Computed values

With r²SCAN, we obtain for Sc5Ag3 [P63/mcm] a mean atomic volume of 21.4 Å³ per atom.

Calculations on K2S2O5 [P21/m] with r²SCAN yield a mean atomic volume of 17.6 Å³ per atom. In experiments on it, the volume is 17.50 Å³/atom (diffraction).